First-principles data

optB88-vdW gives V2CoNiSi2 (space group P-4m2) (-0.5% biaxial strain in the (001) plane) (remark: doubtful) a spin polarisation near the Fermi level of 36.84 %.
PBEsol predicts that EuFe5 (space group P6/mmm) has a spin polarisation near the Fermi level of 59.52 % and a largest spin moment on one atom of 6.211 μB.
MS-B86bl gives paramelaconite (Cu4O3) a spin polarisation near the Fermi level of -0.65 % and a largest spin moment on one atom of 0.598 μB. When Cu4O3 (I41/amd) is measured, the ordered moment is 0.46 μB (for Cu, on Cu²⁺, the only magnetic site, by neutron diffraction, on a natural single crystal).
AM05 predicts that FeZn6 (space group Fm-3m) (spins ferromagnetic) (remark: doubtful) has a spin polarisation near the Fermi level of 19.96 %.
LDA predicts that HfVSe2Te2 (space group P-3m1) has a spin polarisation near the Fermi level of 61.41 % and a largest spin moment on one atom of 1.295 μB.
PBEsol gives Fe3Co2Ga3 (space group R3m) (at 3 GPa) (remark: doubtful) a spin polarisation near the Fermi level of -18.89 %.
EV93 predicts that Gd2Pd6In (space group P-3m1) has a spin polarisation near the Fermi level of -0.18 % and a largest spin moment on one atom of 6.791 μB.
r2SCAN predicts that Gd2Au2In (space group P4/mbm) (remark: doubtful) has a spin polarisation near the Fermi level of -16.35 %.
r2SCAN predicts that NiTi (space group P31m) (+2% uniaxial strain along [0001]) has a spin polarisation near the Fermi level of 21.59 % and a largest spin moment on one atom of 0.334 μB.
optB88-vdW gives FeRu5Si4 (space group P4/mmm) (remark: not the ground state) a spin polarisation near the Fermi level of -8.07 % and a largest spin moment on one atom of 2.905 μB.
MS-B86bl predicts that La2Ni3MnPb4 (space group P-4m2) (remark: not the ground state; doubtful) has a spin polarisation near the Fermi level of -6.80 %.
r2SCAN gives Cs2KTiF6 (space group Fm-3m) (-2.25% biaxial strain in the (111) plane, other dimensions held) a spin polarisation near the Fermi level of 100 %, a largest spin moment on one atom of 0.900 μB and a mean in-plane stress, positive in tension of -2.295 GPa.
r2SCAN predicts that PbSrCrSnO6 (space group F-43m) has a spin polarisation near the Fermi level of 100 % and a largest spin moment on one atom of 2.136 μB.
r2SCAN predicts that MnFe5CoGe (space group P2/m) has a spin polarisation near the Fermi level of -25.78 % and a largest spin moment on one atom of 2.927 μB.
LDA gives perovskite SrVO3 (+4.5% shear strain between [110] and [001]) (remark: doubtful: the k-mesh, or the interpolation on it, may be too coarse) a spin polarisation near the Fermi level of 10.17 % and a largest spin moment on one atom of 0.276 μB.
PBEsol gives MoFe7 (space group P-6m2) a spin polarisation near the Fermi level of -16.22 %, a shear modulus (Hill average) of 157.9 GPa, a Young's modulus (Hill average) of 396.9 GPa, an elastic constant C11 of 474.1 GPa, an elastic constant C12 of 201.1 GPa and an elastic constant C13 of 139.2 GPa.
PBEsol predicts that CeAuGe (space group P63mc) (-2.4% biaxial strain in the (11-20) plane, other dimensions held) has a spin polarisation near the Fermi level of 82.05 %, a largest spin moment on one atom of 0.772 μB and a mean in-plane stress, positive in tension of -5.668 GPa. Measurements on unstrained CeAuGe (P63mc) find an ordered moment of 1.05 μB (for Ce, 1.5 K, neutron powder diffraction).
r2SCAN gives CuIn4AlO8 (space group F-43m) (remark: doubtful: the average over energy may be far from the value at the Fermi level itself, and can even change the other way) a spin polarisation near the Fermi level of -38.69 %.
rMS-RPBEl predicts that SmAgPb (space group P63mc) has a spin polarisation near the Fermi level of 82.55 % and a largest spin moment on one atom of 5.432 μB.
v2-sregTM gives Co2Ga2Se5 (space group P-3m1) (at 1.5 GPa) a spin polarisation near the Fermi level of 99.19 % and a largest spin moment on one atom of 1.122 μB.
rSCAN gives WMn2Al (space group P4/mmm) (remark: doubtful) a spin polarisation near the Fermi level of 30.05 %.
r2SCAN gives UCo2Ni2Pb (space group Imm2) (remark: doubtful) a spin polarisation near the Fermi level of -49.20 % and a largest spin moment on one atom of 1.986 μB.
r2SCAN gives Ba2RuPbS6 (space group P4/mmm) (at 1 GPa) (remark: doubtful) a spin polarisation near the Fermi level of -51.32 %.
PBEsol predicts that CeAuOS (space group Cmme) (+3.6% shear strain between [010] and [001]) has a spin polarisation near the Fermi level of 77.09 %, a largest spin moment on one atom of 0.717 μB, an energy relative to the unstrained cell of 0.914 meV/atom and a shear stress of 0.426 GPa.